Calculated properties

| Compound | Symmetry | Method | Result | measured |
|---|---|---|---|---|
| CoAg | P$\bar{6}$m2 | EAM (force field) | stiffness matrix element C44 37.50 GPa; Poisson's ratio ν$_H$ in the Hill approximation 0.355; longitudinal acoustic velocity (polycrystalline average) 4.590 km s⁻¹; polycrystalline transverse sound velocity 2.174 km s⁻¹; Debye temperature from elastic constants 300.2 K | - |
| lonsdaleite (C) | P6$_3$/mmc | Tersoff (force field) | stiffness matrix element C44 534.8 GPa; Poisson's ratio ν$_H$ in the Hill approximation 0.051; longitudinal acoustic velocity (polycrystalline average) 18.54 km s⁻¹; polycrystalline transverse sound velocity 12.75 km s⁻¹; Debye temperature from elastic constants 2318 K | C (diamond, Fd-3m): Poisson's ratio 0.07 (CVD), longitudinal speed of sound 18.2 km/s (298 K), transverse speed of sound 12300 m/s, Debye temperature 1860 K (approximate) |
| AgCuIn4 | I422 | MACE-MPA-0 (machine-learned potential) | stiffness matrix element C44 8.37 GPa | - |
| ordered Ge$_{0.25}$Si$_{0.75}$ | P3m1 | GFN1-xTB (tight binding) | stiffness matrix element C44 31.93 GPa; Poisson's ratio ν$_H$ in the Hill approximation 0.281; longitudinal acoustic velocity (polycrystalline average) 6.876 km s⁻¹; polycrystalline transverse sound velocity 3.796 km s⁻¹; Debye temperature from elastic constants 445.7 K | - |
| Sc$_2$O$_3$ | R$\bar{3}$c | DFT (r2SCAN) | stiffness matrix element C44 92.86 GPa; Poisson's ratio ν$_H$ in the Hill approximation 0.296; longitudinal acoustic velocity (polycrystalline average) 8.872 km s⁻¹; polycrystalline transverse sound velocity 4.773 km s⁻¹; Debye temperature from elastic constants 699.3 K | Sc2O3 (Ia-3): Poisson's ratio 0.288 (polycrystal, 99.8% dense, ultrasonic pulse-echo), longitudinal speed of sound 8.803 km/s (polycrystal, 99.8% dense, ultrasonic pulse-echo), transverse speed of sound 4.8 km/s (at room temperature, by ultrasonic pulse-echo, on a polycrystal) |
| CaHfNP | R3m | PET-OMat-S (machine-learned potential) | stiffness matrix element C44 82.62 GPa; Poisson's ratio ν$_H$ in the Hill approximation 0.251; longitudinal acoustic velocity (polycrystalline average) 5.547 km s⁻¹; polycrystalline transverse sound velocity 3.200 km s⁻¹; Debye temperature from elastic constants 414.1 K | - |
| Hf2CO | R-3m | MACE-MPA-0 (machine-learned potential) | stiffness matrix element C44 93.09 GPa; Poisson's ratio ν$_H$ in the Hill approximation 0.280; longitudinal acoustic velocity (polycrystalline average) 5.241 km s⁻¹; polycrystalline transverse sound velocity 2.899 km s⁻¹; Debye temperature from elastic constants 417.8 K | - |
| In2SeS | P-3m1 | SevenNet-0+D3(BJ) (machine-learned potential) | stiffness matrix element C44 8.10 GPa; Poisson's ratio ν$_H$ in the Hill approximation 0.326 | - |
| ordered Cd$_{0.75}$Hg$_{0.25}$S$_{0.25}$Se$_{0.75}$ | R3m | PET-OMat-S+D3(BJ) (machine-learned potential) | stiffness matrix element C44 12.08 GPa; Γ-point frequency of the computational cell's topmost phonon branch 256.0 cm^-1; Poisson's ratio ν$_H$ in the Hill approximation 0.377; longitudinal acoustic velocity (polycrystalline average) 3.412 km s⁻¹; polycrystalline transverse sound velocity 1.519 km s⁻¹; Debye temperature from elastic constants 168.1 K | - |
| RuRhAgAl | F$\bar{4}$3m | DFT (PBE) | stiffness matrix element C44 97.29 GPa; Poisson's ratio ν$_H$ in the Hill approximation 0.353; longitudinal acoustic velocity (polycrystalline average) 5.218 km s⁻¹; polycrystalline transverse sound velocity 2.486 km s⁻¹; Debye temperature from elastic constants 339.3 K | - |
| MgCd2Zn3O6 | P3m1 | MACE-MPA-0 (machine-learned potential) | stiffness matrix element C44 23.91 GPa | - |
| InGaNSb | P3m1 | MACE-MPA-0 (machine-learned potential) | stiffness matrix element C44 20.14 GPa | - |
| NiCuAl3 | P3m1 | SevenNet-l3i5 (machine-learned potential) | stiffness matrix element C44 40.78 GPa; Poisson's ratio ν$_H$ in the Hill approximation 0.333; longitudinal acoustic velocity (polycrystalline average) 6.352 km s⁻¹; polycrystalline transverse sound velocity 3.181 km s⁻¹; Debye temperature from elastic constants 437.1 K | - |
| LaAl$_2$Pb$_2$ | P$\bar{3}$m1 | SevenNet-0 (machine-learned potential) | stiffness matrix element C44 9.88 GPa | - |
| CoCu | R-3m | EAM (force field) | stiffness matrix element C44 51.49 GPa; Poisson's ratio ν$_H$ in the Hill approximation 0.310; longitudinal acoustic velocity (polycrystalline average) 4.994 km s⁻¹; polycrystalline transverse sound velocity 2.620 km s⁻¹; Debye temperature from elastic constants 387.2 K | - |
| ordered ZnS$_{0.8}$Se$_{0.2}$ | R3m | PET-OMat-S (machine-learned potential) | stiffness matrix element C44 28.48 GPa | - |